Computed values

Pd6Cu5Si (space group Cmmm) was studied in r²SCAN, where its bare intraband plasma frequency ħω_p equals 4.53 eV, its lowest unscreened intraband plasma energy over electric-field directions equals 4.32 eV, its plasmonic figure of merit −ε′/ε″ at 633 nm equals 0.53, its solar absorptance αs (opaque) equals 36 %, its VLT (10 nm film) equals 28 % and its width of the photon-energy range with hyperbolic dispersion equals 0.00 eV.
Within r²SCAN, full-Heusler Fe2TiGe is found to have a conduction-band effective mass of 2.10 m_0.
Sb(CH3)(N3)2 (space group P-1, #2) was studied in r2SCAN+rVV10, where its number of 2p electrons per nitrogen atom in filled states equals 3.2, its band center ε_2p − E_VBM of occupied N states equals -5.17 eV, its number of 1s electrons per hydrogen atom in filled states equals 0.6 and its band center ε_1s − E_VBM of occupied H states equals -4.76 eV.
ordered Sn0.5Si3.5N5 (space group Pc, #7) was studied in r²SCAN, where its number of 2p electrons per nitrogen atom in filled states equals 4.6 and its band center ε_2p − E_VBM of occupied N states equals -3.97 eV.
Within r2SCAN+U, Na7Fe3O8 (sodium iron oxide) (space group P-1, #2) is found to have a cell volume per atom of 13 A^3/atom. Experimentally, Na7Fe3O8 (P-1) has a volume of 13.89 Å³/atom (diffraction).
Ca3V2Cu2P4 (calcium vanadium copper phosphide) (space group P-3m1, #164) was studied in r²SCAN, where its zz component of the V electric-field-gradient tensor in its principal axis system equals -3.58 ×10²¹ V/m², its EFG asymmetry parameter η at the V site equals 0.00, its magnitude of e²qQ/h at the V site equals 4.50 MHz, its highest zero-field quadrupole resonance frequency of the V nuclei equals 0.965 MHz, its zz component of the Cu electric-field-gradient tensor in its principal axis system equals 11.4 ×10²¹ V/m² and its EFG asymmetry parameter η at the Cu site equals 0.00.
Within r²SCAN, intermetallic Rh5Zn (space group C2/m, #12) is found to have an absorption cross section per particle volume (C_abs/V) for a small sphere immersed in water, 400 to 700 nm of 9.5 μm²/μm³ and an absorption cross section per particle volume (C_abs/V) for a small sphere immersed in water, 700 to 1350 nm of 1.7 μm²/μm³.
Rb3Mg2USe6 (rubidium magnesium uranium selenide) (space group C2/m, #12) was studied in HSE, where its calculated minimum direct energy gap equals 2.32 eV.